First-principles data

We ran r2SCAN+D3 on C14 TiCr2 (space group P6_3/mmc) and found that its elastic constant C33 is 317 GPa, its elastic constant C44 is 59.5 GPa and its elastic constant C66 is 95.0 GPa.
When monoclinic Nb3Se5Cl7 (space group P2_1/m) is calculated with DFT-HSE06 (remark: it relaxed far from the starting structure), the volume is 31.0 Å³ per atom. As measured, it has a volume of 24.81 Å³/atom (diffraction).